DFT results

[r²SCAN] rock-salt SnP: volume = 21.4 Å³ per atom
[r²SCAN] CoNi4Si10 in I4/m: volume = 12.8 Å³ per atom
[r²SCAN] Nb4TiO5 in P4/mmm, tetragonal: volume = 12.2 Å³ per atom
[r²SCAN] Mo3O8 in Cmmm: volume = 13.3 Å³ per atom
[r2SCAN+U+rVV10] NiS2O6F2 in P-3, trigonal: volume = 12.6 Å³ per atom
[r²SCAN] Al3LaPb2O8 in Pn-3m, cubic: volume = 15.8 Å³ per atom
[r2SCAN+rVV10] ordered AuSbTe0.5Se0.5 in P-1, triclinic: volume = 26.0 Å³ per atom
[LDA] half-Heusler NiTiSb: volume = 16.4 Å³ per atom; vs experimental value: volume = 16.92 Å³/atom (diffraction)